Ag3Al (No. 225) by EAM (force field) -> lowest optical phonon at the zone centre (negative if imaginary) 109.0 cm⁻¹
germanium monosulfide (No. 194) by r2SCAN+rVV10 (remark: doubtful: it includes the strain energy of another functional's geometry) -> energy relative to the Cmcm structure 135.6 meV/atom
tetragonal lithium indium oxide by HSE06@PBE -> calculated band gap 3.13 eV [expt.: optical gap 4.0 eV (from a Tauc plot, at an unstated temperature, by diffuse reflectance, on a powder)]
Al2NP (R3m) by PBE+D3 -> elastic constant C44 54.76 GPa
K5AgS3 (P-62m), -3% biaxial strain in the (0001) plane by GGA-PBEsol -> energy relative to the unstrained cell 12.60 meV/atom, mean in-plane stress, positive in tension -2.233 GPa
Ti2GaS4 (No. 227), at 9 GPa by GGA-PBEsol (remark: doubtful) -> volume 16.6 Å³/atom
cobalt(II) bromide, isolated sheet, constrained to the CoCl2 lattice by r²SCAN -> ionization potential 6.21 eV
CuFe5Se6 (No. 164) by SevenNet-l3i5 (machine-learned potential) -> bulk modulus 90 GPa
hexagonal gallium nitride, constrained to the AlN lattice by GGA-PBEsol -> bulk modulus 266 GPa [expt.: unstrained GaN (hexagonal, P63mc): bulk modulus 210 GPa (Voigt average of measured single-crystal stiffnesses)]
cubic barium titanate (No. 221), uniaxially strained by -0.8% along [110] by rigid-ion Morse (force field) -> volume 12.8 Å³/atom [expt.: unstrained BaTiO3 (Pm-3m): volume 12.86 Å³/atom (diffraction)]
Mg3ZnO4 (P-43m) by GGA-PBEsol -> mean electronic relative permittivity 3.447, long-wavelength refractive index (mean over directions) 1.857, birefringence (extraordinary less ordinary index) 0.000
TiRuTe (No. 216), ε_biax = +3% in the (111) plane by GGA-PBE -> electron effective mass 0.69 m_e
PZT 50/50 (No. 25), at 5 GPa by HSEsol -> calculated smallest direct gap 3.533 eV
InGaS2 (No. 187) by HSE06@PBE -> calculated smallest direct gap 1.765 eV
CaMgFe4O8 (R3m) by GGA-PBE -> calculated band gap 0.00 eV
Pt9Al2Ge (No. 164), constrained to the Ni9Al2Ge lattice by GGA-PBEsol -> mean distance to the nearest neighbour 2.482 Å, mean distance from the Pt site to its 12 nearest neighbours 2.490 Å
TaW2Ti (Pmmm) by GGA-PBE -> volume 16.6 Å³/atom
GeAsSe, isolated sheet, uniaxial strain εyy = +1%, y in-plane and ⊥ shortest lattice vector by SevenNet-l3i5 (machine-learned potential) -> energy relative to the unstrained cell 0.256 meV/atom, uniaxial stress, positive in tension 0.188 N/m
Na4CuPdF8 (No. 2), +1.6% biaxial strain in (100), no Poisson relaxation by HSE -> largest spin moment on one atom 0.815 μB
LaYAl2O6 (I-42m) by GGA-PBEsol -> calculated band gap 3.51 eV
NbMo3C2N2 (No. 156), +3.6% biaxial strain in (0001), no Poisson relaxation by PET-MAD-S 1.6 (machine-learned potential) -> energy relative to the unstrained cell 49.10 meV/atom, mean in-plane stress, positive in tension 19.79 GPa
aluminum chloride (No. 167) by GW (G₀W₀@PBE) -> calculated band gap 5.46 eV
Sc2InGaO6 (R3) by GGA-PBEsol -> elastic constant C33 252.6 GPa, elastic constant C44 74.11 GPa, Poisson's ratio (Hill average) 0.318, longitudinal speed of sound in a polycrystal 7.281 km/s, transverse speed of sound in a polycrystal 3.761 km/s, elastic Debye temperature 557.3 K
CoNi2 (No. 164), applied [1-100]–[0001] shear of +2.25% by MEAM (force field) -> energy relative to the unstrained cell 1.377 meV/atom, shear stress 1.774 GPa